DFT results

| Formula | Space group | Case | Functional | Remark | Result | measured |
|---|---|---|---|---|---|---|
| MoRbPO5Cl | P4/nmm | - | DFT-PBEsol | - | largest local magnetic moment (spin contribution) 0.378 μB | ordered moment = 0.53 μB (for Mo, at 1.5 K, by neutron diffraction, on a powder) |
| (001) titanium dioxide surface | Pnma, no. 62 | slab thickness = 9.0 Å | MACE-MPA-0 (machine-learned potential) | doubtful | surface energy σ 0.84 J/m2 | TiO2 (rutile, P42/mnm): mean surface energy = 2.2 J/m² (calorimetry) |
| Y2CuAl3 | P3m1 | (11-20) surface, 6.6 Å film | DFT-PBEsol | - | electronic DOS in a window of about ±0.2 eV centered on the Fermi energy 0.814 states/eV per atom | - |
| (010) Ca$_{3}$Zn$_{2}$Ge$_{4}$ surface | C2/m, no. 12 | slab thickness = 6.3 Å | DFT-PBEsol | - | WF 3.71 eV | - |
| (100) SrAu$_{2}$ZnSn surface | I$\bar{4}$m2, no. 119 | slab thickness = 4.4 Å | r²SCAN+SOC | - | calculated VBM–CBM gap 0.00 eV | - |
| Ca$_{2}$Ir$_{4}$ZnGe$_{3}$ | P$\bar{4}$m2, no. 115 | neutral V$_{Ca}$, pure-element reservoirs, 30-atom supercell | DFT-PBEsol | - | E$_{f}$ 3.80 eV | - |
| (100) ScRu$_{2}$P$_{2}$ surface | I4/mmm, no. 139 | slab thickness = 4.0 Å | PET-OMat-S (machine-learned potential) | - | surface energy σ 1.83 J/m2 | - |
| Sc$_{3}$PdNi$_{2}$ | P4/mmm, no. 123 | Fe$_{Ni}$, on 1 of 8 sublattice sites | DFT (r2SCAN) | - | substitution energy 1.20 eV | - |